DFT-PBE run on cubic antiperovskite CMn3Zn, spins alternating (111) planes finished: density of states within about 0.4 eV of the Fermi energy = 0.895 states/eV per atom, highest spin moment of any atom = 1.838 μ_B, energy relative to the FM-initialized state = 34.02 meV per Mn atom [experiment: CMn3Zn (Pm-3m): ordered moment 1.3 μB (powder, for Mn, 295 K, neutron diffraction)]
optB88-vdW run on Al6As2InN5 (space group Imm2) finished: density of states within about 0.4 eV of the Fermi energy = 0.169 states/eV per atom
DFT (r2SCAN) run on NbO8Ti3 (space group Pmm2), +1.5% biaxial strain in the (100) plane finished: density of states within about 0.4 eV of the Fermi energy = 0.491 states/eV per atom, E(ε) − E(0) = 4.882 meV atom⁻¹, average in-plane stress (σ_xx + σ_yy)/2 (tensile > 0) = 3.119 GPa
AM05 run on GeNb2O8Ta (space group Pmm2), at 8 GPa finished: density of states within about 0.4 eV of the Fermi energy = 0.380 states/eV per atom
DFT-PBEsol run on Ge2InNa5 (space group P21/m), +1.6% uniaxial strain along [100] (remark: doubtful: the average over energy may be far from the value at the Fermi level itself, and can even change the other way) finished: density of states within about 0.4 eV of the Fermi energy = 0.184 states/eV per atom
rev-vdW-DF2 run on Mo3SnTe8 (space group Pmm2) finished: density of states within about 0.4 eV of the Fermi energy = 0.386 states/eV per atom
DFT-PBE run on B4Fe7Mn (space group Cmm2) finished: density of states within about 0.4 eV of the Fermi energy = 0.902 states/eV per atom, electron spin polarization in an energy window around E_F = 1.36 %, highest spin moment of any atom = 1.772 μ_B
PBE+D3(BJ) run on ordered W0.5Mo0.5Te2 (space group P21/m), +3.6% uniaxial strain along [100] (remark: doubtful: the average over energy may be far from the value at the Fermi level itself, and can even change the other way) finished: density of states within about 0.4 eV of the Fermi energy = 0.377 states/eV per atom
rev-vdW-DF2 run on As4B7GaN4 (space group Pmm2) finished: density of states within about 0.4 eV of the Fermi energy = 0.049 states/eV per atom
WC run on Ir5Sn7 (space group I4mm), -4.5% biaxial strain in the (001) plane, other dimensions held finished: density of states within about 0.4 eV of the Fermi energy = 0.295 states/eV per atom
rSCAN run on C3HfTaV (space group P-3m1), +1.6% uniaxial strain along [0001] finished: density of states within about 0.4 eV of the Fermi energy = 0.338 states/eV per atom
DFT-PBEsol run on HfSi8V3 (space group Amm2), +0.75% uniaxial strain along [001] finished: density of states within about 0.4 eV of the Fermi energy = 0.538 states/eV per atom, E(ε) − E(0) = 0.218 meV atom⁻¹, stress along the uniaxial loading direction (positive for tension) = 0.894 GPa
DFT (r2SCAN) run on Sn4SiGeAs8 (space group Pm) finished: density of states within about 0.4 eV of the Fermi energy = 0.251 states/eV per atom
WC run on ordered Hf0.25Ti0.75N (space group C2/m) finished: density of states within about 0.4 eV of the Fermi energy = 0.393 states/eV per atom
WC run on TiTa2Nb3N6 (space group Cm), +4.5% shear strain between [001] and [010] finished: density of states within about 0.4 eV of the Fermi energy = 0.359 states/eV per atom
rev-vdW-DF2 run on ordered VS1.5Te0.5 (space group P3m1) finished: density of states within about 0.4 eV of the Fermi energy = 0.638 states/eV per atom, electron spin polarization in an energy window around E_F = -23.06 %, highest spin moment of any atom = 0.753 μ_B